First-principles data

As measured, unstrained SnWO4 (α, Pnna) has a band gap of 1.7 eV (approximate).
Q: What does TASK give for α-SnWO₄ (biaxially strained by +2.25% in the (100) plane) (remark: doubtful: the cell may not be fully relaxed)?
A: The calculated bandgap is 2.30 eV.

Task: estimate the PBEsol result for tetragonal InSr₂BaO (space group P4/mmm).
Answer: calculated bandgap 0.00 eV

Q: What does HSE06 give for SrIr5 (space group P6/mmm)?
A: The calculated bandgap is 0.00 eV.

Measurements on unstrained ZrBaO3 (cubic perovskite, Pm-3m) find a band gap of 5.3 eV.
Q: What does PBEsol give for tetragonal ZrBaO₃ (space group I4/mcm) (biaxially strained by -1.5% in the (001) plane)?
A: The calculated bandgap is 3.30 eV.

Q: What does BLYP give for hexagonal CuPtSr₂As₂ (space group P6̄m2)?
A: The calculated bandgap is 0.00 eV.

Experiment gives unstrained MgSiO3 (enstatite, Pbca) a band gap of 8.8 eV (300 K, normal-incidence specular reflectance).
Q: What does DD-RSH-CAM give for akimotoite (MgSiO₃) (space group R3̄) (shear strain of +6.75% between the [112̄0] and [0001] directions)?
A: The calculated bandgap is 10.30 eV.

Q: What does TASK give for orthorhombic Zn₃Mg₂Se₄Te (space group Imm2)?
A: The calculated bandgap is 2.87 eV.

Q: What does HSEsol give for monoclinic Ni₄Co₄RuCu (space group P2/m)?
A: The calculated bandgap is 0.00 eV.

In the lab, AlN (zincblende, F-43m) at ambient pressure shows a band gap of 5.34 eV.
Q: What does LDA give for cubic AlN (space group F4̄3m) (at a pressure of 16 GPa)?
A: The calculated bandgap is 3.27 eV.

Q: What does PBEsol+D3(BJ) give for Al3P2As (space group Imm2) (at 3 GPa)?
A: The calculated bandgap is 1.30 eV.

Task: estimate the LDA result for monoclinic NbTaY₂O₈ (space group P2).
Answer: calculated bandgap 3.62 eV

Task: estimate the r²SCAN result for cubic GaIrTiMg (space group F4̄3m) (+2% [111] uniaxial strain, lateral dimensions fixed).
Answer: calculated bandgap 1.16 eV

In the lab, unstrained HfSe2 (P-3m1) shows a band gap of 1.1 eV.
Task: estimate the TPSSh result for CdI2-type HfSe₂ (-0.5% [0001] uniaxial strain).
Answer: calculated bandgap 1.04 eV

Task: estimate the HSE06 result for monoclinic SnSiGe₃O₉ (space group C2).
Answer: calculated bandgap 4.61 eV

Q: What does PBE0 give for Pb3Zn2S5 (space group C2/m)?
A: The calculated bandgap is 1.61 eV.

Q: What does mBEEF give for monoclinic Sc₃Y₂N₅ (space group C2/m)?
A: The calculated bandgap is 0.63 eV.